Crystal & Symmetry & System & Method & Remark & Result & experiment \\
\hline
Sm$_{2}$Mn$_{3}$Sb$_{4}$S$_{12}$ & C2/m & at the r²SCAN equilibrium geometry & LC-ωPBE & 4f levels left out & calculated band gap 5.95 eV & optical gap = 1.5 eV \\
magnesium oxide (MgO) & - & - & revTPSS & - & bulk modulus 158 GPa & bulk modulus = 162.2 GPa (periclase) \\
chalcopyrite cadmium tin arsenide & - & - & r²SCANh & - & energy of formation -0.21 eV/atom & formation enthalpy = -60.7 kJ/mol \\
R-phase bismuth ferrite & - & - & vdW-DF3-opt2 & - & calculated band gap 0.88 eV & - \\
Ba$_{3}$V$_{4}$O$_{13}$ & C2/c & - & DFT-PBE & it relaxed far from the starting structure; of the electrons alone, at long wavelengths & refractive index 1.85; birefringence 0.0550 & - \\
gold(III) chloride (AuCl$_{3}$) & P2$_{1}$/c & - & DFT (LDA) & - & calculated least direct gap 1.06 eV & - \\
zinc-blende CdTe & F-43m & - & SCAN & - & elastic constant C33 52.2 GPa; elastic constant C44 20.4 GPa; elastic constant C66 20.4 GPa & C44 = 20.4 GPa (cubic) \\
perovskite lanthanum scandate & - & - & vdW-DF-cx & - & lattice constant a 5.770 Å; lattice constant b 8.051 Å; lattice constant c 5.652 Å & a = 5.794, b = 8.095, c = 5.678 Å (295 K, on the paper's own axes) \\
Gd$_{4}$GaSbS$_{9}$ & Aea2 & at the r²SCAN equilibrium geometry & B3LYP & - & calculated band gap 3.53 eV & band gap = 2.41 eV (orthorhombic) \\
Magnéli phase V5O9 & P-1 & - & r²SCANh & - & calculated least direct gap 0.96 eV & band gap = 0.2 eV \\
α-cobalt & P6$_{3}$/mmc & - & r²SCAN0 & - & isotropic shear modulus 88.5 GPa; isotropic Young's modulus 215 GPa; isotropic Poisson's ratio 0.213; elastic constant C11 266 GPa; elastic constant C12 75.1 GPa; elastic constant C13 48.9 GPa & shear modulus = 76.532 GPa, Young's modulus = 211 GPa (in tension), Poisson's ratio = 0.31 (hexagonal), C11 = 307 GPa (hcp), C12 = 165 GPa (hcp, single crystal, 298 K, adiabatic), C13 = 102.7 GPa (single crystal, 300 K) \\
rock salt sodium bromide & - & - & DFT (r2SCAN) & - & longitudinal speed of sound 3.53 km/s; transverse speed of sound 2.04 km/s; Debye temperature 225 K & longitudinal speed of sound = 3.33 km/s (298 K), transverse speed of sound = 1.89 km/s (at 298 K), Debye temperature = 225 K (from elastic constants at 4.2 K) \\
chromium germanium carbide MAX phase & - & - & vdW-DF3-opt2 & in its own antiferromagnetic order & net moment 0.00 μB/atom & - \\
KAg11V4O16 & Pbca & - & r²SCANh & - & calculated least direct gap 1.97 eV & - \\
Ru$_{4}$PrP$_{12}$ & Im$\bar{3}$, no. 204 & - & revPBE+D3 & 4f moments left out & net moment 0.00 μB/atom & - \\
LaFe$_{4}$Sb$_{12}$ & Im$\bar{3}$ & - & DFT-PBEsol & - & elastic constant C33 215 GPa; elastic constant C44 49.8 GPa; elastic constant C66 49.8 GPa & - \\
rock salt lithium bromide & Fm$\bar{3}$m & - & DFT (LDA) & - & highest phonon at Γ with LO-TO splitting 347 cm⁻¹; LO phonon at Γ 347 cm⁻¹ & zone-centre LO phonon = 325 cm⁻¹ (NaCl type, infrared reflectivity oscillator fit) \\
NbIr & P4/mmm & - & optB86b-vdW & - & lattice constant a 2.857 Å; lattice constant c 3.875 Å & a = 2.848, c = 3.859 Å (diffraction) \\
pyrite iron disulfide & Pa$\bar{3}$ & - & OFR2 & - & longitudinal speed of sound 8.35 km/s; transverse speed of sound 5.29 km/s; Debye temperature 733 K & longitudinal speed of sound = 7.865 km/s (295 K, Voigt-Reuss-Hill average of measured elastic constants), transverse speed of sound = 5.18 km/s (pyrite), Debye temperature = 645 K (calorimetric, from T^3 region of heat capacity) \\
sphalerite-type cadmium selenide & - & - & hybrid DFT (HSE06) & - & calculated least direct gap 1.47 eV & band gap = 1.7 eV (sphalerite, 300 K, direct) \\
antimony pentoxide (Sb$_{2}$O$_{5}$) & C2/c & - & rVV10 & - & volume 12.2 Å³/atom & volume = 11.37 Å³/atom (diffraction) \\
CdI2-type vanadium(II) chloride & P$\bar{3}$m1 & - & revPBE+D3 & - & energy of formation -1.21 eV/atom & formation enthalpy = -452 kJ/mol (298 K) \\
wurtzite ZnO & P63mc & - & HSEsol & - & lattice constant a 3.215 Å; lattice constant c 5.167 Å & a = 3.25, c = 5.206 Å \\
wolframite-type indium tantalate & - & - & BLYP & - & isotropic shear modulus 65.6 GPa; isotropic Young's modulus 173 GPa; isotropic Poisson's ratio 0.317; elastic constant C11 229 GPa; elastic constant C12 123 GPa; elastic constant C13 126 GPa & - \\
Ce$_{3}$Ga$_{3}$Ge$_{2}$O$_{10}$S$_{3}$ & P$\bar{6}$2c & - & DFT (LDA) & - & lattice constant a 9.951 Å; lattice constant c 7.253 Å & - \\
K$_{2}$ZnSn$_{2}$Se$_{6}$ & P4/ncc & geometry from r2SCAN plus rVV10 nonlocal correlation & hybrid DFT (HSE06) & - & calculated least direct gap 2.54 eV & - \\
rock salt cesium fluoride & - & - & rVV10 & - & energy of formation -2.82 eV/atom & formation enthalpy = -127 kcal/mol, or -2.75 eV/atom (rock salt) \\
chalcopyrite silver indium selenide & - & - & DFT-PBE & - & calculated band gap 0.00 eV & band gap = 1.24 eV (chalcopyrite, 300 K) \\
hardystonite (Ca$_{2}$ZnSi$_{2}$O$_{7}$) & - & - & RPBE & - & volume 13.7 Å³/atom & volume = 12.80 Å³/atom (diffraction) \\
szomolnokite (FeSO$_{4}$·H$_{2}$O) & C2/c & - & HSEsol & - & elastic constant C33 71.4 GPa; elastic constant C44 26.3 GPa; elastic constant C66 31.4 GPa & - \\
TlHgCl$_{3}$ & Pnma & - & optB86b-vdW & - & energy of formation -0.94 eV/atom & - \\
half-Heusler MnNiSb & F$\bar{4}$3m & - & PBE+D3 & - & net moment 1.33 μB/atom & saturation moment per atom = 1.33 μB (C1_b half-Heusler) \\